First-principles data

We ran r2SCAN on selenium on the bismuth site (14-fold site) in tetragonal Bi4Sr8OF2 (I4/mmm, no. 139) (site fraction 1/8) and found that its calculated largest spacing between adjacent energy levels near the Fermi level is 1.248 eV and its calculated E_gap (HOMO-LUMO) is 0.000 eV. We ran LDA on tin on the gallium site (next to 3 As and 1 P) in monoclinic ordered Ga0.6Al0.4P0.4As0.6 (C2, no. 5) (site fraction 1/9) and found that its calculated largest spacing between adjacent energy levels near the Fermi level is 1.154 eV and its calculated E_gap (HOMO-LUMO) is 0.000 eV. When palladium on the germanium site in cristobalite-type GeO2 (P4_12_12, no. 92) (site fraction 1/8) is calculated with HSE06, the calculated largest spacing between adjacent energy levels near the Fermi level is 2.029 eV, the calculated E_gap (HOMO-LUMO) is 2.029 eV, the net spin magnetisation per cell is 2 Bohr magnetons and the largest local magnetic moment (spin contribution) is 0.751 Bohr magnetons. In experiments on undoped GeO2 (rutile, P42/mnm), the optical gap is 5.35 eV (direct-allowed transition). When rhodium on the tantalum site in rhombohedral TaBiBa2O6 (R-3, no. 148) (site fraction 1/4) is calculated with HSE06, the calculated largest spacing between adjacent energy levels near the Fermi level is 1.078 eV, the calculated E_gap (HOMO-LUMO) is 0.591 eV, the net spin magnetisation per cell is 2 Bohr magnetons and the largest local magnetic moment (spin contribution) is 1.171 Bohr magnetons. As measured, TaBiBa2O6 (R-3) has a band gap of 3.2 eV (film, 40 nm, optical absorption).